Computed values

Formula & Space group & Case & Theory & Remark & Result & measured \\
\hline
Si$_3$CGe$_2$ & #156 & - & r²SCAN+SOC & - & density of states within about 0.2 eV of the Fermi level 0.085 states/eV per atom & - \\
magnesium nickel iron oxide MgNiFe4O8 & R3m & under biaxial strain of -1.6% in the (0001) plane & DFT (r2SCAN) & not the ground state & strain normal to the (0001) plane 1.476 % & - \\
intermetallic Ni$_2$ZnTi & #225 & - & DFT-LDA & - & density of states within about 0.2 eV of the Fermi level 0.754 states/eV per atom; mean Fermi velocity 3.486 10⁵ m/s; shear modulus (Hill average) 57.61 GPa; Young's modulus (Hill average) 157.5 GPa; elastic constant C11 227.2 GPa; elastic constant C12 182.4 GPa & - \\
platinum nickel palladium silicide (Pt$_4$Ni$_4$Pd$_3$Si$_5$) & #6 & - & DFT (PBEsol) & - & lattice constant a 5.349 Å; lattice constant b 3.562 Å; lattice constant c 11.62 Å; density 11.31 g/cm³; mean distance to the nearest neighbour 2.341 Å; β of the conventional cell 101.9 ° & - \\
lithium manganese arsenide (LiMnAs) & #129 & under biaxial strain of +1% in the (001) plane & DFT (PBEsol) & doubtful: the gap is so narrow that the bands may be crossed or inverted & calculated band gap 0.12 eV & - \\
Na$_6$CS & #47 & at 3 GPa & DFT (PBEsol) & - & volume 23.4 Å³ per atom & - \\
MnNi & Amm2 & - & vdW-DF-C09 & - & volume 10.6 Å³ per atom & MnNi (P4/mmm): volume 11.89 Å³/atom (diffraction) \\
PtPdSi2 & Cc & +3% biaxial strain in the (010) plane & DFT (PBE) & - & volume 15.7 Å³ per atom & - \\
ordered Hf$_{0.25}$Zr$_{0.75}$O$_2$ & #115 & uniaxially strained by +2.4% along [110], zero transverse strain & DFT (r2SCAN) & - & energy relative to the unstrained cell 9.037 meV/atom; uniaxial stress, positive in tension 11.07 GPa & - \\
intermetallic Fe$_3$Pt$_2$Pd$_3$Ag$_4$ & #10 & - & PW91 & not the ground state & net magnetic moment 0.92 μB per atom & - \\
K2BiPb3 & R-3m & - & r²SCAN+rVV10 & doubtful: it includes the strain energy of another functional's geometry & formation energy -0.30 eV per atom & - \\
intermetallic WTaAl$_6$ & #12 & - & PET-OMAD-S (machine-learned potential) & - & bulk modulus 137 GPa & - \\
ordered CsZnCl$_{1.5}$Br$_{1.5}$ & #187 & under biaxial strain of +1.2% in the (10$\bar{1}$0) plane & DFT (PBE) & - & lattice constant c 6.423 Å; density 3.793 g/cm³; mean distance to the nearest neighbour 2.807 Å; shortest distance from Zn to its first shell of neighbours 2.497 Å; longest distance from Zn to its first shell of neighbours 2.662 Å; strain normal to the (10-10) plane -0.689 % & - \\
ordered WS$_{1.5}$Te$_{0.5}$ & #26 & - & PBE+D3(BJ) & doubtful & mean electron effective mass 0.55 electron masses & - \\
Cd$_5$HgS$_5$Se & #157 & - & DFT (r2SCAN) & - & shear modulus (Hill average) 16.16 GPa; Young's modulus (Hill average) 44.40 GPa; elastic constant C11 81.19 GPa; elastic constant C12 50.28 GPa; elastic constant C13 42.85 GPa & - \\
ordered Mg$_{0.5}$Zn$_{0.5}$O & #166 & - & DFT (PBE) & doubtful: it includes the strain energy of another functional's geometry & formation energy -1.98 eV per atom & - \\
beta-GaSe & - & - & DFT (r2SCAN) & - & hole mass (harmonic mean over directions) 0.270 m_e & hole mass 0.8 m_e (hexagonal, in the basal plane) \\
B$_2$PN & #115 & under biaxial strain of -1.6% in the (001) plane & GFN1-xTB (tight binding) & without LO-TO splitting & highest zone-center phonon frequency 916 cm⁻¹ & - \\
Al$_3$P$_2$As & #156 & under biaxial strain of +2.4% in the (0001) plane & DFT (PBE) & - & mean electron effective mass 0.34 electron masses & - \\
indium vanadium telluride (InVTe$_3$) & #156 & under biaxial strain of -1% in the (0001) plane & PBE+D3(BJ) & - & strain normal to the (0001) plane 0.644 % & - \\
HfTa3C2N2 & P3m1 & - & RPBE & doubtful: it includes the strain energy of another functional's geometry & formation energy -0.68 eV per atom & - \\
Cd$_3$SSe$_2$ & #146 & under biaxial strain of +1% in the (0001) plane & GLLB-SC & - & calculated band gap 1.68 eV & - \\
Cd$_6$TeS$_3$Se$_2$ & #8 & under biaxial strain of -1% in the (001) plane & DFT (r2SCAN) & - & volume 27.8 Å³ per atom & - \\
kappa-Hf$_9$W$_4$S & - & under biaxial strain of -2% in the (0001) plane & DFT (PBEsol) & - & strain normal to the (0001) plane 2.013 % & - \\